DFT results

crystal; symmetry; system; theory; remark; result; experiment
Sr2PdH4; #139; -; DFT-LDA; -; computed energy gap 1.0 eV; -
BSi2Bi; #122; -; PET-OMAD-S (machine-learned potential); -; "second-order elastic constant C44 62.49 GPa; Hill-averaged Poisson ratio 0.270; longitudinal sound speed in the polycrystalline material 5.006 km/s; polycrystalline transverse sound velocity 2.809 km/s; Debye temperature (elastic) 348.1 K"; -
MnCrB2; #38; -; DFT (r2SCAN); -; "D(E) averaged from about 0.2 eV below to about 0.2 eV above EF 0.501 states/eV per atom; average vF 2.492 10⁵ m/s; spin polarization near the Fermi level 37.77 %; maximum spin magnetic moment on a single atom 2.549 μ_B"; -
Ca2Sn3As; #8; -; DFT (PBEsol); -; ΔEf -0.6 eV/atom; -
AlB2N3; P3m1; -0.5% uniaxial strain along [11-20]; DFT (r2SCAN); -; "E(ε) − E(0) 0.338 meV per atom; uniaxial stress σ (positive in tension) -2.570 GPa"; -
In3AlTe6; #146; -; DFT-LDA; without LO-TO splitting; highest optical phonon frequency at Γ 232 1/cm; -
NiCuAl; #38; in the NiCuGa lattice; DFT (r2SCAN); -; computed energy gap 0.0 eV; -
rutile MoO2; P42/mnm; -; hybrid DFT (HSE06); -; mean atomic volume 11 A^3/atom; volume = 11.02 Å³/atom (diffraction)
VCuAs; P4/nmm; -; PBEsol+DMFT; -; "maximum dynamically screened moment of a d shell in the paramagnetic state 0.289 μ_B; largest instantaneous d-shell magnetic moment 1.849 μ_B; mass enhancement factor 1.271"; -
SrCuBiF; #129; -; DFT (PBEsol); -; mean atomic volume 21 A^3/atom; -
BaZnOSe; P3m1; -; r2SCAN+rVV10; -; CBM effective mass 0.21 m₀; -
Ta2VSi6; #21; -; PET-OMat-S (machine-learned potential); without LO-TO splitting; highest optical phonon frequency at Γ 420 1/cm; -
L12 Pt3Sn; #221; -1% equibiaxial strain in (001); hybrid DFT (HSE06); -; mean atomic volume 16 A^3/atom; unstrained Pt3Sn (Pm-3m): volume = 16.00 Å³/atom (diffraction)
Rb2PdCd2Cl8; C2/m; -; PET-OMat-S (machine-learned potential); -; ΔEf -1.4 eV/atom; -
AuGaS2; I-42d; -; DFT (PBEsol); -; ΔEf -0.4 eV/atom; -
MgHg3SeTe3; #160; -0.8% equibiaxial strain in (0001); DFT (r2SCAN); -; "E(ε) − E(0) 0.991 meV per atom; mean in-plane stress σ∥ (positive = tensile) -0.594 GPa"; -
HfZrRe4; #216; -; DFT (r2SCAN); -; ΔEf -0.4 eV/atom; -
V3S2; I4/mmm; -; rVV10; -; ΔEf -0.8 eV/atom; -
Ta5Ru3; #65; -; PET-OMat-S (machine-learned potential); -; softest optical mode frequency at q = 0 (negative if unstable) 100.5 1/cm; -
W3Ge; #123; -; DFT (r2SCAN); -; ΔEf 0.4 eV/atom; -
vanadium(II) sulfide; #187; -; DFT (PBEsol); -; bulk modulus 187 GPa; -
BeCd3Se4; I-42m; on the lattice of BeZn3Se4; hybrid DFT (HSE06); -; "mean distance to the closest neighbouring atom 2.268 Å; mean distance d_avg of the 4 nearest atoms from the Cd site 2.518 Å"; -
LaScSe3; #62; -; DFT (PBEsol); -; softest optical mode frequency at q = 0 (negative if unstable) 41.05 1/cm; -
CdSc3N; #221; -; DFT (r2SCAN); -; ΔEf -1.1 eV/atom; -